First-principles data

We ran HSE06 hybrid DFT on a neutral rubidium-on-francium antisite defect (Rb_Fr) in F6FrMnRb (F-43m, #216) (supercell of 36 atoms) and found that its computed largest energy gap near the Fermi level is 5.520 eV, its computed highest occupied to lowest unoccupied eigenvalue gap is 5.520 eV, its total magnetization of the cell is 12 μ_B and its largest local spin magnetic moment μ_spin is 2.675 μ_B.
When a titanium-for-indium substitution (Ti_In) in Al4As3InP2 (I-4m2, #119) (1 out of 5) is calculated with r2SCAN0, the computed largest energy gap near the Fermi level is 2.886 eV, the computed highest occupied to lowest unoccupied eigenvalue gap is 2.886 eV, the total magnetization of the cell is 1 μ_B and the largest local spin magnetic moment μ_spin is 0.929 μ_B.
When an antimony-for-tellurium substitution (Sb_Te) (site 6 of 7) in Cd5Mg2Te7 (R3m, #160) (1 out of 21) is calculated with DD-r2SCANH (remark: doubtful), the computed largest energy gap near the Fermi level is 1.496 eV, the total magnetization of the cell is 0.000 μ_B and the largest local spin magnetic moment μ_spin is 0.000 μ_B.
When CaIrO3-type GeMgO3 is calculated with MS1, the computed largest energy gap near the Fermi level is 3.329 eV and the computed highest occupied to lowest unoccupied eigenvalue gap is 3.329 eV. As measured, GeMgO3 (Pbca) has an optical gap of 5.68 eV (polycrystal, 295 K, diffuse reflectance).
We ran HSE06 hybrid DFT on HfS3 (P21/m, #11) and found that its computed largest energy gap near the Fermi level is 1.964 eV and its computed highest occupied to lowest unoccupied eigenvalue gap is 1.964 eV. When it is measured, the band gap is 2.45 eV (monoclinic P2_1/m, single crystal, UV-VIS absorption).
When Se substituting for Po in Rb3PoH (R-3m) (1 in 7) is calculated with DFT-LDA, the computed largest energy gap near the Fermi level is 1.892 eV and the computed highest occupied to lowest unoccupied eigenvalue gap is 1.892 eV.
When Br6CsMnY (P312, #149) is calculated with HSE06 hybrid DFT, the computed largest energy gap near the Fermi level is 4.773 eV, the computed highest occupied to lowest unoccupied eigenvalue gap is 4.773 eV and the largest local spin magnetic moment μ_spin is 4.669 μ_B.
We ran r2SCAN+D3(BJ) on a neutral F vacancy in Rb2PdF2Cl2 (Pmm2) (28-atom cell) and found that its computed largest energy gap near the Fermi level is 1.539 eV and its computed highest occupied to lowest unoccupied eigenvalue gap is 1.032 eV.
We ran HSE06 hybrid DFT on an iodine-for-astatine substitution (I_At) (site 1 of 4) in At3Cd (C2, #5) (1 out of 24) and found that its computed largest energy gap near the Fermi level is 2.333 eV and its computed highest occupied to lowest unoccupied eigenvalue gap is 2.333 eV.
We ran HSE06 hybrid DFT on a chlorine-for-bromine substitution (Cl_Br) (5-fold site) in Br4FeNa2 (Cmmm, #65) (with 25% chlorine) (remark: doubtful: the run may have ended in a false, metastable or unconverged electronic or spin state) and found that its computed largest energy gap near the Fermi level is 3.283 eV and its computed highest occupied to lowest unoccupied eigenvalue gap is 3.283 eV.
We ran HSEsol on Ag substituting for Cu in CuInTe2 (I-42d) (1 in 8) and found that its computed largest energy gap near the Fermi level is 1.042 eV and its computed highest occupied to lowest unoccupied eigenvalue gap is 1.042 eV. When undoped CuInTe2 (I-42d) is measured, the band gap is 1.06 eV.
When a neutral zinc-on-mercury antisite defect (Zn_Hg) (site 2 of 2) in Cd3Hg2S8Zn3 (P3m1, #156) (supercell of 48 atoms) is calculated with WC, the computed largest energy gap near the Fermi level is 0.749 eV and the computed highest occupied to lowest unoccupied eigenvalue gap is 0.749 eV.
We ran GGA-PBEsol on Ce substituting for Ca in CaAl2O4 (P21/m) (1 in 4) and found that its computed largest energy gap near the Fermi level is 4.197 eV and its computed highest occupied to lowest unoccupied eigenvalue gap is 0.030 eV.
We ran DFT-LDA on a bromine-for-selenium substitution (Br_Se) (next to 2 Cd and 2 Zn) in Cd3S5Se3Zn5 (Cm, #8) (1 out of 6) and found that its computed largest energy gap near the Fermi level is 0.948 eV and its computed highest occupied to lowest unoccupied eigenvalue gap is 0.000 eV.
We ran r2SCANh on As10B23Hg2P10Sb5 (P1, #1) (dopants on nearby sites) and found that its computed largest energy gap near the Fermi level is 0.605 eV and its computed highest occupied to lowest unoccupied eigenvalue gap is 0.605 eV.
We ran r2SCAN meta-GGA on Ge2Si9Sn (R3, #146) and found that its computed largest energy gap near the Fermi level is 0.588 eV and its computed highest occupied to lowest unoccupied eigenvalue gap is 0.588 eV.
We ran WC on ordered Hg0.5Zn0.5S (Pm, #6) and found that its computed largest energy gap near the Fermi level is 0.579 eV and its computed highest occupied to lowest unoccupied eigenvalue gap is 0.579 eV.
We ran HSE06 hybrid DFT on Se substituting for Sb in Ga7As5Sb2 (Imm2) (1 in 4) and found that its computed largest energy gap near the Fermi level is 0.647 eV and its computed highest occupied to lowest unoccupied eigenvalue gap is 0.000 eV.
We ran DD-RSH-CAM on ordered InSe0.75S0.25 (R3m, #160) and found that its computed largest energy gap near the Fermi level is 1.481 eV and its computed highest occupied to lowest unoccupied eigenvalue gap is 1.481 eV.
When InAsO4 (Cmcm) is calculated with vdW-DF-C09, the computed largest energy gap near the Fermi level is 1.415 eV and the computed highest occupied to lowest unoccupied eigenvalue gap is 1.415 eV.
When a neutral As vacancy (site 1 of 3) in In4Al2P3As3 (R3) (24-atom cell) is calculated with HSE06 hybrid DFT, the computed largest energy gap near the Fermi level is 0.553 eV and the computed highest occupied to lowest unoccupied eigenvalue gap is 0.000 eV.
We ran revM11 on a thallium-for-indium substitution (Tl_In) in In2MnO8Te (Cmmm, #65) (with 25% thallium) and found that its computed largest energy gap near the Fermi level is 6.934 eV, its computed highest occupied to lowest unoccupied eigenvalue gap is 6.934 eV, its total magnetization of the cell is 6 μ_B and its largest local spin magnetic moment μ_spin is 3.088 μ_B.
When a neutral tin-on-silicon antisite defect (Sn_Si) (site 4 of 15) in ordered Sn0.0625Si0.9375 (Cm, #8) (supercell of 48 atoms) is calculated with HSE06 hybrid DFT, the computed largest energy gap near the Fermi level is 0.327 eV and the computed highest occupied to lowest unoccupied eigenvalue gap is 0.327 eV.
When NiTa2O6 (P42/mnm) is calculated with HSE06 hybrid DFT, the computed largest energy gap near the Fermi level is 4.289 eV, the computed highest occupied to lowest unoccupied eigenvalue gap is 4.289 eV and the largest local spin magnetic moment μ_spin is 1.755 μ_B. When it is measured, the ordered moment is 1.6 μB (for Ni, 1.5 K, neutron powder diffraction).
When a neutral Se vacancy (site 1 of 2) in In2TeSe (P3m1) (32-atom cell) is calculated with PBEsol0, the computed largest energy gap near the Fermi level is 1.200 eV and the computed highest occupied to lowest unoccupied eigenvalue gap is 1.200 eV.
When a neutral B vacancy (site 1 of 2) in CaAlB3O7 (Cmme) (48-atom cell) is calculated with GW (G0W0@r2SCAN), the computed largest energy gap near the Fermi level is 4.931 eV and the computed highest occupied to lowest unoccupied eigenvalue gap is 2.224 eV.
When AsGe2N7Y4Zn2 (P1, #1) (middle impurity pair) is calculated with GW (G0W0@r2SCAN) (remark: doubtful: the cells may differ in a second way, such as a distortion that only some of them made, so their differences needn't come from the stated change), the computed largest energy gap near the Fermi level is 1.891 eV and the computed highest occupied to lowest unoccupied eigenvalue gap is 1.891 eV.
When a neutral fluorine monovacancy (V_F) in F6GaHgRb (P312, #149) (supercell of 27 atoms) is calculated with r2SCAN+D3(BJ), the computed largest energy gap near the Fermi level is 2.040 eV and the computed highest occupied to lowest unoccupied eigenvalue gap is 0.718 eV.
When neutral fluorine at an interstitial site (F_i) in double perovskite Bi2MnNiO6 (P21/c, #14) (supercell of 40 atoms) is calculated with HSE06 hybrid DFT, the computed largest energy gap near the Fermi level is 1.379 eV, the computed highest occupied to lowest unoccupied eigenvalue gap is 0.461 eV, the total magnetization of the cell is 19 μ_B and the largest local spin magnetic moment μ_spin is 2.839 μ_B.
We ran DD-RSH-CAM on C substituting for O (next to 3 Al) in MgAl2O4 (Cmcm) (2.5% C) and found that its computed largest energy gap near the Fermi level is 4.582 eV, its computed highest occupied to lowest unoccupied eigenvalue gap is 4.582 eV, its total magnetization of the cell is 2 μ_B and its largest local spin magnetic moment μ_spin is 1.101 μ_B.
When a neutral selenium monovacancy (V_Se) (next to 3 Cd and 1 Mg) in CdMgSSe (Pm, #6) (supercell of 32 atoms) is calculated with HSE06 hybrid DFT, the computed largest energy gap near the Fermi level is 2.615 eV and the computed highest occupied to lowest unoccupied eigenvalue gap is 2.615 eV.
When Hf substituting for Sc (next to 5 Br and 1 Co) in Sc7CoBr12 (R-3) (14.3% Hf) is calculated with HSE06 hybrid DFT, the computed largest energy gap near the Fermi level is 1.728 eV, the computed highest occupied to lowest unoccupied eigenvalue gap is 1.348 eV, the total magnetization of the cell is 1 μ_B and the largest local spin magnetic moment μ_spin is 0.661 μ_B.